First-principles data

| Compound | Space group | Case | experimental value | Functional | Remark | Result |
|---|---|---|---|---|---|---|
| HfPdCu4 | F-43m | - | - | GGA-PBEsol | - | lowest optical-branch frequency at the BZ center (negative for an imaginary mode) 109.2 cm^-1; electron-phonon mass enhancement parameter λ 0.152; electron MFP at 300 K 13.76 nm |
| silicon carbide (SiC) | #156 | (11-20) biaxial strain, ε = +3% | unstrained SiC (R3m): volume = 10.36 Å³/atom (diffraction) | GGA-PBEsol | - | mean atomic volume 11 A^3/atom |
| AuZnZr | #38 | - | - | HISS | - | electronic DOS in a window of about ±0.4 eV centered on the Fermi energy 0.489 states/eV per atom |
| sulfur (S) | #63 | - | S (Fddd): volume = 25.52 Å³/atom (diffraction) | vdW-DF3-opt1 | - | mean atomic volume 23 A^3/atom |
| BeO | F-43m | +1.5% biaxial strain in the (001) plane | - | GGA-PBEsol | - | strain energy per atom 3.143 meV/atom; average in-plane stress (tensile positive) 5.057 GPa |
| Ga4InP5 | #119 | - | - | r²SCAN | - | calculated VBM–CBM gap 1.7 eV |
| CsIO6Sr2 | #148 | - | - | SevenNet-l3i5+D3(BJ) (machine-learned potential) | - | compression modulus 53 GPa |
| CoNbSi | #129 | - | - | HSE | without LO-TO splitting | highest-frequency Γ mode without LO–TO splitting 439 cm^-1 |
| CaRhZn2 | #160 | - | - | r²SCAN | - | ρ 5.608 g/cm³; average nearest-neighbour interatomic distance 2.614 Å; unit-cell parameter a 4.302 Å; unit cell dimension c 15.17 Å; ⟨d⟩ from the Rh site to its 10 NNs 2.804 Å |
| HfMnGe | P-62m | - | - | r²SCAN | - | electronic DOS in a window of about ±0.4 eV centered on the Fermi energy 0.410 states/eV per atom; highest Γ-point phonon frequency of the simulation cell 269.6 cm^-1 |
| Mn2OsSn | F-43m | - | - | GGA-PBEsol | doubtful | elastic stiffness coefficient c12 164.1 GPa; elastic stiffness coefficient c44 130.2 GPa; max. atomic spin moment ms 3.041 μB; Poisson's ratio (Voigt–Reuss–Hill average) 0.301; polycrystalline longitudinal sound velocity 5.123 km/s; polycrystalline transverse sound velocity 2.735 km/s |
| BaCu2Ni | #160 | - | - | AM05 | - | ΔEf 0.0 eV/atom |
| Sn2TiZr5 | #139 | - | - | r²SCAN | - | ΔEf -0.4 eV/atom |
| CoB | Cmcm | - | CoB (Pnma): volume = 7.86 Å³/atom (diffraction) | vdW-DF-cx | - | mean atomic volume 8 A^3/atom |
| Al5Zn | #2 | - | - | HSE | doubtful: the cells may differ in a second way, such as a distortion that only some of them made, so their differences needn't come from the stated change | electronic DOS in a window of about ±0.2 eV centered on the Fermi energy 0.321 states/eV per atom |
| Ag2Cu2Te4Ti | #121 | - | - | MS-PBEl | - | electron effective mass 1.04 m_e |